Calculated properties

PtN2O2 (R-3m), at 1 GPa
functional: HLE17
calculated smallest direct gap: 2.514 eV

Hf-V-W compound HfVW2 (F-43m)
functional: LDA
formation energy: 0.0 eV/atom

Ti-Mo-Al compound Ti3MoAl4 (C2)
functional: LDA
density of states within about 0.2 eV of the Fermi level: 0.880 states/eV per atom

ScBiO4 (scandium bismuth oxide) (P2/c)
functional: r²SCAN
remark: doubtful
hole mass (harmonic mean over directions): 2.276 m_e

Mo-Ni-Cu compound MoNi2Cu (P4/mmm), on the lattice of MoPt2Cu
functional: r²SCAN
resistivity from phonons at 300 K (in the basal plane): 22.46 μΩ cm
resistivity from phonons at 300 K (along c): 20.79 μΩ cm
electron-phonon coupling constant λ: 0.399
electrons' mean free path at 300 K: 5.362 nm

ordered Rb0.5Cs0.5TlBr0.5Cl1.5 (Pm)
functional: PET-OMAD-S (machine-learned potential)
remark: without LO-TO splitting
highest zone-center phonon frequency: 138 cm-1

dolomite-type SrMgC2O6
functional: HSE06
volume: 12 Å³/atom

AgZn2InO4 (silver zinc indium oxide) (I-42m)
functional: HISS
calculated smallest direct gap: 2.054 eV

NbRuRhPt (Pmmm)
functional: r²SCAN
formation energy: -0.6 eV/atom

BaGaAlSe4 (P4/nbm), +1.5% biaxial strain in the (001) plane
functional: r²SCAN
volume: 30 Å³/atom

NiAs-type MgTe (P6_3/mmc), +0.5% biaxial strain in the (0001) plane
functional: r2SCAN+D3(BJ)-ATM
calculated smallest direct gap: 2.712 eV
experiment: unstrained MgTe (F-43m): band gap 3.5 eV (quoted in the Experimental column of Table 1)

CdInAlTe4 (cadmium indium aluminum telluride) (I-4)
functional: HSE06
calculated smallest direct gap: 1.968 eV

B2NP (R3m)
functional: GFN1-xTB (tight binding)
lowest optical phonon at the zone centre (negative if imaginary): 281.2 cm⁻¹

AgPN2 (I-42d), at 4 GPa
functional: PBEsol
calculated band gap: 2.0 eV

CuFeI4 (I-4)
functional: r²SCAN
remark: not the ground state
calculated band gap: 0.4 eV

Ca4PdPtAu2P4 (Imm2)
functional: PBEsol
formation energy: -1.0 eV/atom

AlBN2 (Cm), -0.5% biaxial strain in the (010) plane
functional: HSE12
calculated band gap: 4.1 eV

Y-Pt-Cu compound YPt2Cu (P4/mmm), on the lattice of YPt2Pd
functional: PBEsol
remark: without LO-TO splitting
highest zone-center phonon frequency: 203 cm-1

Mg6ZrO8 (magnesium zirconium oxide) (Fm-3m)
functional: vdW-DF2
remark: without LO-TO splitting
highest zone-center phonon frequency: 657 cm-1

Cu2ZnGeSe3Te (Cm)
functional: HSE06
remark: doubtful: it includes the strain energy of another functional's geometry
formation energy: -0.4 eV/atom

Zr-Pt-Ag-Au compound Zr8Pt2AgAu (I4/mmm), -0.8% biaxial strain in the (100) plane
functional: LDA
density of states within about 0.4 eV of the Fermi level: 0.669 states/eV per atom

HfSH2 (R3m), on the lattice of HfSeH2
functional: HSE06
calculated smallest direct gap: 1.334 eV

ordered Na0.5Li0.5CaAs0.5P0.5 (Pm), 2 + 2 superlattice
functional: B3PW91
calculated band gap: 2.8 eV

Lu2C3N6 (C2/m)
functional: PBEsol
static dielectric constant: 11